DFT results

According to OFR2, Nb₃Ru (Cmcm, no. 63) ((001) biaxial strain, ε = +2%) has an electronic density of states near the Fermi level (within about 0.2 eV) of 0.608 states/eV per atom. According to PET-OMat-S (machine-learned potential), HfZrPd₆ (P4/mmm, no. 123) (remark: without LO-TO splitting) has a highest-frequency Γ mode without LO–TO splitting of 205 cm^-1. According to HSE, Ba₃Zn₂Sn₄ (C2/m, no. 12) has an electronic density of states near the Fermi level (within about 0.2 eV) of 0.195 states/eV per atom. At the HSE level, CuMoSe₄ (P1̄, no. 2) shows a calculated band gap of 0.00 eV. At the PET-OMAD-S (machine-learned potential) level, YZnPb₂ (P4/nmm, no. 129) shows a bulk modulus of 54 GPa. According to PET-OMat-S+D3(BJ) (machine-learned potential), Cd₃Mg₃S₂Te₄ (Pm, no. 6) has a lowest zone-centre optic mode frequency (negative when imaginary) of 22.21 cm^-1. According to MACE-MPA-0 (machine-learned potential), Mn₂AgSnS₄ (I4̄, no. 82) (remark: without LO-TO splitting) has a highest-frequency Γ mode without LO–TO splitting of 265 cm^-1. According to MACE-MPA-0 (machine-learned potential), InAl₂B₂As₅ (P1, no. 1) (P1 configuration, 50% heteroatomic pairs) has a ΔEf of -0.03 eV per atom. Experiment gives unstrained SiC (phase not stated) a density of 3.2 g/cm³ (fiber). According to HSE, silicon carbide (P3m1, no. 156) (-1% uniaxial deformation along [11̄00]) has a cell length a of 3.050 Å, a lattice parameter c of 12.57 Å, a calculated density of 3.267 g/cc, an average nearest-neighbor distance of 1.870 Å, a shortest C–X distance (X in the first shell) of 1.870 Å and a distance from C to its farthest first-shell neighbor of 1.888 Å. At the r²SCAN level, Al4SSe5 (C2/m) shows a volume of 20.6 Å3/atom. According to r²SCAN, Sr₂Co₃O₅ (Cmmm, no. 65) has an electronic density of states near the Fermi level (within about 0.2 eV) of 0.297 states/eV per atom, a spin polarisation near the Fermi level of -61.38 % and a largest local magnetic moment (spin contribution) of 2.404 Bohr magnetons. At the AM05 level, Cu₃Se₂ (R32, no. 155) shows an electronic density of states near the Fermi level (within about 0.2 eV) of 0.866 states/eV per atom. According to r²SCAN, BaSrGa₆AlIn (Imm2, no. 44) has a cell length a of 6.459 Å, a unit-cell parameter b of 6.464 Å, a lattice parameter c of 21.94 Å, a calculated density of 5.692 g/cc, an average nearest-neighbor distance of 2.803 Å and a shortest In–X distance (X in the first shell) of 2.677 Å. At the DFT-LDA level, HfSnTe₄ (P3̄m1, no. 164) shows an electronic density of states near the Fermi level (within about 0.4 eV) of 0.393 states/eV per atom. According to HSE, Ca₂CoNi₃ (C2/m, no. 12) (+3.6% uniaxial deformation along [010]) has a net magnetic moment μ of 0.08 μB per atom. According to optB86b-vdW, Ge2MnSe4 (C2/m) (spins up-up-down) (remark: doubtful) has a relative total energy (ferromagnetic start = 0) of 4.743 meV per Mn atom. At the MACE-MPA-0 (machine-learned potential) level, Y₄CuAuZn₂ (Pmm2, no. 25) shows a volume of 22.7 Å3/atom. At the r²SCAN level, HfMoS3Te (P3m1) (on the lattice of HfZrS3Te) shows a calculated band gap of 0.00 eV. According to GGA-PBEsol, ScIn3AlN5 (R3m) has a lowest zone-centre optic mode frequency (negative when imaginary) of 53.83 cm^-1. According to PBEsol+D3(BJ), C₄Te₆ (P2₁/c, no. 14) (remark: doubtful: it includes the strain energy of another functional's geometry) has a ΔEf of 0.96 eV per atom. According to MACE-MPA-0 (machine-learned potential), V₂Ni₁₂Si₇ (P3̄, no. 147) has a C44 of 113.8 GPa, an isotropic Poisson ratio (VRH) of 0.375, a longitudinal wave velocity of the polycrystalline aggregate of 5.673 km s⁻¹, a shear sound speed (polycrystalline) of 2.540 km s⁻¹ and a Debye temperature (elastic) of 375.0 K. According to GGA-PBEsol, Pd₆Mg₂B (Fm3̄m, no. 225) has an isotropic Poisson ratio (VRH) of 0.339, a longitudinal wave velocity of the polycrystalline aggregate of 5.122 km s⁻¹, a shear sound speed (polycrystalline) of 2.528 km s⁻¹ and a Debye temperature (elastic) of 348.3 K. According to PBEsol+DMFT, Ni5GaSi (P4/mmm) has a maximum long-time d-shell magnetic moment in the paramagnetic phase of 0.158 Bohr magnetons, an instantaneous d-shell moment (maximum over sites) of 0.999 Bohr magnetons and a quasiparticle mass enhancement of 1.433. At the r2SCAN+SOC level, Pd₆AlSb (Amm2, no. 38) (remark: doubtful: it includes the strain energy of another functional's geometry) shows a ΔEf of -0.51 eV per atom. At the HSE level, CdPbAs₂ (Amm2, no. 38) (remark: doubtful: it includes the strain energy of another functional's geometry) shows a ΔEf of 0.00 eV per atom. According to r²SCAN, Mg₂Zn₃S₂Se₃ (Imm2, no. 44) has an orientationally averaged effective hole mass (harmonic average) of 0.556 m0. At the r²SCAN level, TlMgBiI₆ (P312, no. 149) (remark: doubtful) shows an orientationally averaged effective hole mass (harmonic average) of 2.849 m0. According to MVS, HfPdCu (I4mm, no. 107) ((110) biaxial strain, ε = -1%) has an electronic density of states near the Fermi level (within about 0.2 eV) of 0.359 states/eV per atom and an average Fermi velocity of 5.247 10⁵ m/s. At the GGA-PBEsol level, Y₈C₂BiAs₃ (Amm2, no. 38) shows a ΔEf of -0.84 eV per atom. As measured, Sn3O4 (P21/c) has a band gap of 2.46 eV (powder, nanostructure, UV-vis diffuse reflectance). According to HSE, tritin tetroxide (P2₁/c, no. 14) ((100) biaxial strain, ε = -1.5%) has a calculated band gap of 2.35 eV. At the r2SCAN+SOC level, Ir2CuAl (P4/mmm) shows an electronic density of states near the Fermi level (within about 0.2 eV) of 0.878 states/eV per atom. According to r²SCAN, CaNi₃SiGe₃O₁₂ (R3̄, no. 148) has an electron band mass of 3.26 m0.